formula, space group, case, method, remark, result, experiment
Rb₂KTeH, "P4/mmm, No. 123", +2% [100] uniaxial strain, HSE06, -, calculated band gap 3.19 eV, -
Y₂Zn₄AlGa₃, "C222, No. 21", -, PBEsol, -, volume 17.6 Å³/atom, -
GaSBr, "Pmn2₁, No. 31", -, rVV10, without LO-TO splitting, highest zone-center phonon 328 cm-1, -
Zr6Ga2P, P-62m, -, r²SCAN+D3(BJ), -, density of states within about 0.2 eV of the Fermi level 0.794 states/eV per atom, -
CaBiSbTiO₆, "R3, No. 146", -, r²SCAN, doubtful: two programs disagree under PBEsol, birefringence (extraordinary less ordinary index) -0.131, -
Ga₂S₃, "I4₁md, No. 109", -, PET-OMat-S (machine-learned potential), -, volume 25.4 Å³/atom, "Ga2S3 (Cc): volume = 21.34 Å³/atom (294 K, diffraction)"
TiNbSnC, "P6₃mc, No. 186", same cell size and shape as TiNbGaC, r²SCAN+SOC, -, density of states within about 0.2 eV of the Fermi level 0.458 states/eV per atom, -
Sc4AuAg3, P4/mmm, -, LDA, -, calculated band gap 0.00 eV, -
PtS, P42/m, -1.5% uniaxial strain along [110], PBEsol, -, calculated smallest direct gap 0.308 eV, "unstrained PtS (P42/mmc): optical gap = 0.8 eV (300 K, direct)"
Sn₂Ge₅C, "Cmm2, No. 35", "(100) biaxial strain, ε = -0.8%", AM05+SOC, -, density of states within about 0.2 eV of the Fermi level 0.120 states/eV per atom, -
Hf₂GaC, "R3̄m, No. 166", -, PET-MAD-S 1.6 (machine-learned potential), -, lowest optical phonon at the zone centre (negative if imaginary) 105.8 cm⁻¹, -
ZrPbO₄, "I4̄m2, No. 119", -, r²SCAN, -, density 6.579 g/cm³; mean distance to the nearest neighbour 2.103 Å; lattice constant a 4.027 Å; lattice constant c 11.28 Å; mean distance from the Pb site to its 6 nearest neighbours 2.167 Å, -
YRu₂P₂, "I4/mmm, No. 139", -, PET-OMat-S (machine-learned potential), -, formation energy -1.04 eV/atom, -
Al3PAsSb, P3m1, "+2.4% biaxial strain in the (11-20) plane, other dimensions held", HSE06, -, calculated smallest direct gap 1.062 eV, -
CaGeTe2, Pm, -, GW (G0W0@HSE06), -, calculated band gap 1.37 eV, -
Ti₄Ta₄SiGe₃, "Amm2, No. 38", -, rMS-RPBEl, -, density of states within about 0.4 eV of the Fermi level 0.581 states/eV per atom, -
CdBe₅S₅Se, "P3m1, No. 156", -, PBEsol, doubtful, electron effective mass 0.66 m_e, -
VFe₃, "Pm3̄m, No. 221", "+1% uniaxial deformation along [111], cell otherwise fixed", CHGNet 0.3.0 (machine-learned potential), without LO-TO splitting, highest zone-center phonon 239 cm-1, -
CaCoSn, "P4/nmm, No. 129", -, MACE-MPA-0 (machine-learned potential), -, bulk modulus 45 GPa, -
Lu₂TeSeH₂, "P6̄m2, No. 187", -, r²SCAN, -, volume 16.9 Å³/atom, -
HgTe, "F4̄3m, No. 216", +2% [111] uniaxial strain, PBEsol, -, "energy relative to the unstrained cell 2.234 meV/atom; uniaxial stress, positive in tension 1.075 GPa", -
TiSi₂C₃, "P3m1, No. 156", -, GW (G0W0@PBE), -, calculated band gap 1.75 eV, -
Ga3AlP2Sb2, Cmm2, +3% uniaxial strain along [001], r²SCAN+rVV10, -, "energy relative to the unstrained cell 5.534 meV/atom; uniaxial stress, positive in tension 2.491 GPa", -
ZrOsSi, "P6̄2m, No. 189", same cell size and shape as ZrOsGe, r²SCAN, -, density of states within about 0.2 eV of the Fermi level 0.443 states/eV per atom, -